According to mBEEF, Mg7BeC16 (Immm) (middle dopant pair) has a calculated widest gap near the Fermi level of 3.063 eV and a calculated gap between filled and empty levels of 3.063 eV. According to HSE06, hexagonal indium mononitride has a calculated widest gap near the Fermi level of 0.756 eV and a calculated gap between filled and empty levels of 0.756 eV. In experiments on it, the band gap is 0.7 eV (photoluminescence). According to HSE06, the neutral Va(Te) defect (site 5 of 6) in Mo4SSeTe6 (Cm) (24-site supercell) has a calculated widest gap near the Fermi level of 0.522 eV and a calculated gap between filled and empty levels of 0.522 eV. According to MS0, InAl2As3 (Cmc21) has a calculated widest gap near the Fermi level of 1.801 eV and a calculated gap between filled and empty levels of 1.801 eV. According to HSE06, Pb substituting for Ba in Ba2V2O7 (C2/m) (1 in 6) has a calculated widest gap near the Fermi level of 4.166 eV and a calculated gap between filled and empty levels of 4.166 eV. When undoped Ba2V2O7 (P-1) is measured, the band gap is 3.09 eV (powder, UV-visible absorption edge). At the HISS level, the Hf(V) defect in scheelite-type yttrium vanadate (site fraction 1/4) shows a calculated widest gap near the Fermi level of 3.767 eV, a calculated gap between filled and empty levels of 0.313 eV, a net spin moment of the cell of 1 μB and a largest spin moment on one atom of 0.394 μB. When undoped YVO4 (I41/amd) is measured, the band gap is 3.5 eV. According to RS-DDH, the neutral Hf(Ti) defect in HfTiO4 (hafnium titanate) (Pnc2) (24-site supercell) has a calculated widest gap near the Fermi level of 5.380 eV and a calculated gap between filled and empty levels of 5.380 eV. Measurements on HfTiO4 (orthorhombic, Pbcn) find an optical gap of 3.42 eV (film, annealed, indirect allowed transition, XPS Hf:Ti 0.38:0.62, optical absorption). According to HSE06, the Hg(Cd) defect (site 1 of 2) in MgCd2Zn3O6 (Pm) (site fraction 1/4) has a calculated widest gap near the Fermi level of 1.538 eV and a calculated gap between filled and empty levels of 1.538 eV. According to GW (G0W0 from r²SCAN), Pb5SSe3Te (Cm) (remark: doubtful: the cells may differ in a second way, such as a distortion that only some of them made, so their differences needn't come from the stated change) has a calculated widest gap near the Fermi level of 0.908 eV and a calculated gap between filled and empty levels of 0.908 eV. According to HSE06, the Sc(Ba) defect (20-fold site) in beta-K2SO4-type dibarium silicate (site fraction 1/8) has a calculated widest gap near the Fermi level of 3.619 eV, a calculated gap between filled and empty levels of 1.987 eV, a net spin moment of the cell of 1 μB and a largest spin moment on one atom of 0.558 μB. At the HSE06 level, the C(N) defect (5-fold site) in Ca3MnN3 (Cmcm) (site fraction 1/12) shows a calculated widest gap near the Fermi level of 1.577 eV, a calculated gap between filled and empty levels of 1.577 eV, a net spin moment of the cell of 1 μB and a largest spin moment on one atom of 1.858 μB. According to r²SCAN+rVV10, the Si(Bi) defect in tellurobismuthite (dibismuth tritelluride) (site fraction 1/14) has a calculated widest gap near the Fermi level of 0.516 eV and a calculated gap between filled and empty levels of 0.000 eV. Measurements on undoped Bi2Te3 (R-3m) find a band gap of 0.15 eV (300 K). According to HSE06, a neutral Cs vacancy (site 1 of 2) in Cs3As2Cl9 (P-3m1) (28-atom cell) has a calculated widest gap near the Fermi level of 2.890 eV and a calculated gap between filled and empty levels of 0.000 eV. At the HSE06 level, the Ga(Sc) defect (site 1 of 2) in Y3ScO6 (R-3) (site fraction 1/4) shows a calculated widest gap near the Fermi level of 6.138 eV and a calculated gap between filled and empty levels of 6.138 eV. At the HSE06 level, the Rh(In) defect in InS (indium(II) sulfide) (Pnnm) (site fraction 1/16) shows a calculated widest gap near the Fermi level of 1.773 eV and a calculated gap between filled and empty levels of 1.773 eV. When undoped InS (β, orthorhombic, Pnnm) is measured, the band gap is 2.07 eV (indirect). According to RS-DDH, the Cd(Zn) defect (site 3 of 3) in Zn3PBrI2 (Pm) (site fraction 1/12) has a calculated widest gap near the Fermi level of 2.870 eV and a calculated gap between filled and empty levels of 2.870 eV. At the DD-r²SCANH level, Br substituting for F in LaSF (P4/nmm) (12.5% Br) shows a calculated widest gap near the Fermi level of 2.631 eV and a calculated gap between filled and empty levels of 2.631 eV. In the lab, undoped LaSF (P4/nmm) shows a band gap of 2.8 eV (optical absorption edge). According to HSE06, the Cu(Zn) defect in spinel Sc2ZnO4 (site fraction 1/4) (remark: doubtful) has a calculated widest gap near the Fermi level of 2.642 eV. According to r2SCAN, the Ga(Cd) defect in H2Cd2SO6 (C2/c) (site fraction 1/8) has a calculated widest gap near the Fermi level of 3.154 eV and a calculated gap between filled and empty levels of 0.000 eV. According to HSE06, MgAl2Se4 (I-4) has a calculated widest gap near the Fermi level of 3.724 eV and a calculated gap between filled and empty levels of 3.724 eV. According to PBEsol, the S(Te) defect in AgInSnTe4 (I-4) (site fraction 1/20) has a calculated widest gap near the Fermi level of 0.427 eV and a calculated gap between filled and empty levels of 0.427 eV. According to DSH, KCu2BiCl6 (P-1) has a calculated widest gap near the Fermi level of 5.316 eV and a calculated gap between filled and empty levels of 5.316 eV. According to PBEsol, the Si(In) defect (site 1 of 3) in ScInN2 (Pm) (site fraction 1/6) has a calculated widest gap near the Fermi level of 1.391 eV and a calculated gap between filled and empty levels of 0.000 eV. At the r2SCAN level, a neutral As-on-P antisite (site 3 of 4) in InGa5P4As2 (Cm) (36-atom cell) shows a calculated widest gap near the Fermi level of 1.299 eV and a calculated gap between filled and empty levels of 1.299 eV.